Simulation summary

KBaCa2Sb2F [I4mm]; r2SCAN; magnetic moment per atom: 0.00 μB per atom
orthorhombic Lu₂Ru₅B₄ [Fmmm]; r2SCAN; magnetic moment per atom: 0.00 μB per atom
trigonal PbAs₂O₆ [P3̄1m]; r2SCAN+rVV10; magnetic moment per atom: 0.00 μB per atom
monoclinic HfGeS₄ [C2/m]; r2SCAN+rVV10; magnetic moment per atom: 0.00 μB per atom
double perovskite K₂NaAlH₆; r2SCAN; magnetic moment per atom: 0.00 μB per atom
Li2EuTe2 [P-3m1]; r2SCAN+rVV10 (remark: the magnetic order is undecided); magnetic moment per atom: 1.40 μB per atom
trigonal Na₂LaPt₂ [P3̄m1]; r2SCAN+rVV10; magnetic moment per atom: 0.00 μB per atom
hexagonal Rh₆AgGe₃Sb [P6̄m2]; r2SCAN; magnetic moment per atom: 0.00 μB per atom
AcRuSb2 [P4/nmm]; r2SCAN; magnetic moment per atom: 0.00 μB per atom
orthorhombic ZrTa₃C₄ [Cmmm]; r2SCAN; magnetic moment per atom: 0.00 μB per atom
2H-CuScO2 [P63/mmc]; r2SCAN; magnetic moment per atom: 0.00 μB per atom
tetragonal BaSi [I4₁/amd]; PBE; magnetic moment per atom: 0.00 μB per atom
orthorhombic PrNiH₂ [Cmcm]; r2SCAN (remark: 4f moments left out; the magnetic order is undecided); magnetic moment per atom: 0.00 μB per atom
Pt2B [P63/mmc]; r2SCAN+rVV10; magnetic moment per atom: 0.00 μB per atom
ThIr2H2 [P6/mmm]; r2SCAN+rVV10; magnetic moment per atom: 0.00 μB per atom
KVO2(TeO3) [Pna21]; r2SCAN; magnetic moment per atom: 0.00 μB per atom
monoclinic Na₂ZrO₃ [C2/m]; r2SCAN; magnetic moment per atom: 0.00 μB per atom
monoclinic Na₃IrF₆ [P2₁/c]; r2SCAN; magnetic moment per atom: 0.00 μB per atom
zinc-blende GeSi [F-43m]; r2SCAN+rVV10; magnetic moment per atom: 0.00 μB per atom
orthorhombic Ba₂PdAu [Amm2]; r2SCAN; magnetic moment per atom: 0.00 μB per atom
MnPtGe [Pnma]; r2SCAN; magnetic moment per atom: 0.00 μB per atom; vs lab value: MnPtGe (P-62c): saturation moment per atom 1.1 μB (powder, 1.8 K, SQUID magnetometry)
tetragonal HfCl₂F₂ [I4/mmm]; r2SCAN; magnetic moment per atom: 0.00 μB per atom
tetragonal YTiSi [P4/nmm]; PBE; magnetic moment per atom: 0.06 μB per atom
Rb2RaH4 [I-42d]; r2SCAN; magnetic moment per atom: 0.00 μB per atom